Simulation summary

| compound | space group | case | theory | result | experimental value |
|---|---|---|---|---|---|
| PtAg3 | Pm-3m | - | r2SCAN meta-GGA | lattice constant a 4.055 Å; density 12.91 g cm⁻³; mean nearest-neighbour (NN) spacing 2.868 Å; min. Pt–1NN distance 2.868 Å; largest Pt–ligand distance in the first coordination shell 2.868 Å | - |
| trigonal Be₃Hg₃SeTe₅ | P3m1 | +2% [0001] uniaxial strain | r2SCAN meta-GGA | lattice constant a 4.216 Å; c 21.86 Å; density 6.641 g cm⁻³; mean nearest-neighbour (NN) spacing 2.539 Å; min. Se–1NN distance 2.229 Å; largest Se–ligand distance in the first coordination shell 2.229 Å | - |
| monoclinic C₈H₁₈As₂O₄ | C2/m | under an applied pressure of 2 GPa | HSE06+D3 | lattice constant a 12.68 Å; lattice constant b 6.586 Å; c 7.621 Å; density 1.827 g cm⁻³; mean nearest-neighbour (NN) spacing 1.145 Å; min. As–1NN distance 1.508 Å | - |
| rhombohedral S₆Sn₂Ti | R3̄ | - | r2SCAN+D3(BJ) | lattice constant a 6.240 Å; c 17.59 Å; density 4.011 g cm⁻³; mean nearest-neighbour (NN) spacing 2.487 Å | - |
| tetragonal Li₂MgSnTe₄ | I4̄ | - | HSE06 hybrid DFT | lattice constant a 6.482 Å; c 12.51 Å; density 4.215 g cm⁻³; mean nearest-neighbour (NN) spacing 2.758 Å | - |
| monoclinic Be₃Ge₄MgP₈ | C2 | (001) biaxial strain, ε = -0.75% | HSE06 hybrid DFT | lattice constant a 7.417 Å; lattice constant b 10.49 Å; c 7.513 Å; density 3.349 g cm⁻³; mean nearest-neighbour (NN) spacing 2.220 Å; min. P–1NN distance 2.139 Å | - |
| trigonal BrCaO₆Rh | P312 | (0001) biaxial strain, ε = +2.4% | HSE06 hybrid DFT | lattice constant a 5.132 Å; c 4.927 Å; density 4.712 g cm⁻³; mean nearest-neighbour (NN) spacing 1.906 Å; min. Ca–1NN distance 2.391 Å; largest Ca–ligand distance in the first coordination shell 2.391 Å | - |
| rhombohedral CdPb₄S₄Se | R3m | +1.5% [112̄0] uniaxial strain | r2SCAN meta-GGA | lattice constant a 4.181 Å; c 50.97 Å; density 7.341 g cm⁻³; mean nearest-neighbour (NN) spacing 2.903 Å; min. Pb–1NN distance 2.944 Å; largest Pb–ligand distance in the first coordination shell 3.075 Å | - |
| monoclinic Al₆Cu | C2/m | under an applied pressure of 10 GPa | r2SCAN meta-GGA | lattice constant a 4.707 Å; lattice constant b 2.719 Å; c 15.33 Å; density 3.836 g cm⁻³; mean nearest-neighbour (NN) spacing 2.638 Å; min. Al–1NN distance 2.532 Å | - |
| orthorhombic Mg₂Pd₃Pt | Cmmm | - | r2SCAN meta-GGA | lattice constant a 4.015 Å; lattice constant b 12.21 Å; c 3.775 Å; density 10.10 g cm⁻³; mean nearest-neighbour (NN) spacing 2.721 Å; min. Pd–1NN distance 2.683 Å | - |
| trigonal AsGaIn₅Sb₅ | P3m1 | (0001) biaxial strain, ε = +1.5% | r2SCAN meta-GGA | lattice constant a 4.606 Å; c 22.04 Å; density 5.444 g cm⁻³; mean nearest-neighbour (NN) spacing 2.761 Å; min. As–1NN distance 2.652 Å; largest As–ligand distance in the first coordination shell 2.762 Å | - |
| trigonal Co₃GeZn₂ | P3̄m1 | - | r2SCAN meta-GGA | lattice constant a 4.004 Å; c 4.927 Å; density 9.230 g cm⁻³; mean nearest-neighbour (NN) spacing 2.428 Å | - |
| cubic TlY₃ | Pm3̄m | (111) biaxial strain, ε = +1.5% | r2SCAN meta-GGA | lattice constant a 4.890 Å; density 6.693 g cm⁻³; mean nearest-neighbour (NN) spacing 3.429 Å; min. Y–1NN distance 3.429 Å; largest Y–ligand distance in the first coordination shell 3.486 Å; εzz (z normal to the (111) plane) -1.021 % | - |
| C9H9NO2 | P-1 | - | HSE06+D3 | lattice constant a 7.354 Å; lattice constant b 8.064 Å; c 8.227 Å; density 1.438 g cm⁻³; mean nearest-neighbour (NN) spacing 1.132 Å; min. N–1NN distance 1.011 Å | - |
| rhombohedral Al₂Ga₂N₇Sc₃ | R3m | +2.4% [112̄0] uniaxial strain | HSE06 hybrid DFT | lattice constant a 3.041 Å; c 51.61 Å; density 5.061 g cm⁻³; mean nearest-neighbour (NN) spacing 2.097 Å; min. Ga–1NN distance 2.075 Å; largest Ga–ligand distance in the first coordination shell 2.183 Å | - |
| C6H5NO3 | P21/m | at 1 GPa | HSE06+D3 | lattice constant a 6.689 Å; lattice constant b 5.861 Å; c 7.701 Å; density 1.661 g cm⁻³; mean nearest-neighbour (NN) spacing 1.143 Å; min. C–1NN distance 1.077 Å | - |
| monoclinic C₃H₃BrN₂O₃ | P2₁/m | under an applied pressure of 6 GPa | HSE06+D3 | lattice constant a 6.167 Å; lattice constant b 5.658 Å; c 6.767 Å; density 2.846 g cm⁻³; mean nearest-neighbour (NN) spacing 1.265 Å; min. Br–1NN distance 1.819 Å | - |
| triclinic C₆H₁₀Cl₄N₄Sn | P1̄ | under an applied pressure of 1.5 GPa | HSE06+D3 | lattice constant a 7.036 Å; lattice constant b 7.289 Å; c 6.973 Å; density 2.118 g cm⁻³; mean nearest-neighbour (NN) spacing 1.282 Å; average distance from the Sn site to its 4 nearest neighbors 2.697 Å | - |
| rhombohedral Hg₂S₃TeZn₂ | R3m | (112̄0) biaxial strain, ε = +0.5% | r2SCAN meta-GGA | lattice constant a 4.093 Å; c 41.31 Å; density 6.315 g cm⁻³; mean nearest-neighbour (NN) spacing 2.448 Å; min. Zn–1NN distance 2.317 Å; largest Zn–ligand distance in the first coordination shell 2.462 Å | - |
| Ge2Si3 | Imma | -1% biaxial strain in the (010) plane | r2SCAN meta-GGA | lattice constant a 3.869 Å; lattice constant b 3.928 Å; c 27.29 Å; density 3.676 g cm⁻³; mean nearest-neighbour (NN) spacing 2.364 Å; min. Si–1NN distance 2.346 Å | - |
| tetragonal Co₂Ni₉Pt | P4/mmm | under an applied pressure of 4 GPa | r2SCAN meta-GGA | lattice constant a 3.553 Å; c 10.33 Å; density 10.71 g cm⁻³; mean nearest-neighbour (NN) spacing 2.441 Å; average distance from the Pt site to its 12 nearest neighbors 2.542 Å | - |
| tetragonal AlGeTa₄ | I422 | - | r2SCAN meta-GGA | lattice constant a 6.283 Å; c 5.120 Å; density 13.53 g cm⁻³; mean nearest-neighbour (NN) spacing 2.646 Å | - |
| rhombohedral FeTi₂V₃ | R3̄m | - | r2SCAN meta-GGA | lattice constant a 5.032 Å; c 11.51 Å; density 6.010 g cm⁻³; mean nearest-neighbour (NN) spacing 2.538 Å | - |
| orthorhombic Ag₂GeHgSe₂Te₂ | Fmm2 | - | r2SCAN meta-GGA | lattice constant a 8.653 Å; lattice constant b 8.864 Å; c 12.28 Å; density 6.362 g cm⁻³; mean nearest-neighbour (NN) spacing 2.562 Å | - |
| IrNi6Cu | P4/mmm | - | r2SCAN meta-GGA | lattice constant a 3.565 Å; c 7.038 Å; density 11.29 g cm⁻³; mean nearest-neighbour (NN) spacing 2.490 Å | - |
| Zr4TiTaN6 | Amm2 | -2% biaxial strain in the (100) plane | r2SCAN meta-GGA | lattice constant a 5.501 Å; lattice constant b 3.048 Å; c 15.84 Å; density 8.478 g cm⁻³; mean nearest-neighbour (NN) spacing 2.203 Å; min. Ti–1NN distance 2.177 Å | - |
| Ta2Mn3Ge | R-3m | spins parallel | DFT (PBEsol) | lattice constant a 4.821 Å; c 11.89 Å; density 12.48 g cm⁻³; mean nearest-neighbour (NN) spacing 2.548 Å | - |
| CrMnAl | I4mm | - | r2SCAN meta-GGA | lattice constant a 2.841 Å; c 8.734 Å; density 6.309 g cm⁻³; mean nearest-neighbour (NN) spacing 2.407 Å | - |
| orthorhombic Cr₃N₄Nb₄W | Amm2 | - | r2SCAN meta-GGA | lattice constant a 3.034 Å; lattice constant b 6.060 Å; c 14.95 Å; density 9.273 g cm⁻³; mean nearest-neighbour (NN) spacing 2.094 Å | - |
| hexagonal LiO | P63/mmc | - | HSE06 hybrid DFT | lattice constant a 3.120 Å; c 7.611 Å; density 2.375 g cm⁻³; mean nearest-neighbour (NN) spacing 1.775 Å; min. Li–1NN distance 1.952 Å; largest Li–ligand distance in the first coordination shell 2.137 Å | a = 3.183, c = 7.726 Å (diffraction), density = 2.31 g/cm³ |
| orthorhombic Mg₄S₇Sn₃ | Imm2 | under an applied pressure of 2 GPa | HSE06 hybrid DFT | lattice constant a 3.768 Å; lattice constant b 5.495 Å; c 27.42 Å; density 3.965 g cm⁻³; mean nearest-neighbour (NN) spacing 2.612 Å; min. Mg–1NN distance 2.528 Å | - |
| rhombohedral Eu₃SnTe₅Zn | R3m | (0001) biaxial strain, ε = -1.5% | DFT (PBEsol) | lattice constant a 4.333 Å; c 55.34 Å; density 7.075 g cm⁻³; mean nearest-neighbour (NN) spacing 3.081 Å; min. Zn–1NN distance 2.920 Å; largest Zn–ligand distance in the first coordination shell 2.923 Å | - |